Calculated properties

NaFePb2O6 in R3 by r2SCAN+rVV10 => V/N 12.7 Å³ per atom
tantalum digermanide (TaGe2) in Fddd by MS2 => V/N 15.8 Å³ per atom; vs measured: TaGe2 (P6222): volume = 15.79 Å³/atom (diffraction)
NiPtAg2O4 in P2/m, +1.5% uniaxial strain along [010] by HSE06 hybrid DFT => V/N 12.9 Å³ per atom
Na5CuSbAs in R3m by optPBE-vdW => V/N 25.1 Å³ per atom
SnSi3CGe3 in Pmm2 by HISS+SOC => V/N 19.3 Å³ per atom
ZnInAsSe in R3m by PET-OMAD-S (machine-learned potential) => V/N 25.5 Å³ per atom
TaVPd2Si4 in P4/mmm by N12 => V/N 13.8 Å³ per atom
Ga5P4Sb in Imm2, +0.5% biaxial strain in the (100) plane by HSE06 hybrid DFT => V/N 22.0 Å³ per atom
zinc-blende beryllium sulphide, at 1.5 GPa by AFQMC => V/N 14.1 Å³ per atom
Ni2CuIn3 in P-3m1 by DFT-LDA => V/N 14.8 Å³ per atom
Au3Ag2 in C2/m by EAM (force field) => V/N 16.8 Å³ per atom
Bi3AsS2Se4 in Cm by r2SCAN+D3(BJ) => V/N 26.8 Å³ per atom
rock-salt gallium(III) nitride by DFT-LDA => V/N 9.3 Å³ per atom; vs measured: GaN (P63mc): volume = 11.52 Å³/atom (diffraction)
PdSn in P63/mmc by PET-OMat-S (machine-learned potential) => V/N 20.7 Å³ per atom; vs measured: PdSn (Pnma): volume = 18.74 Å³/atom (diffraction)
Fe3NiB2 in Fmm2 by GGA-PBEsol => V/N 8.7 Å³ per atom
BaSrZn4 in Immm by r2SCAN+rVV10 => V/N 26.1 Å³ per atom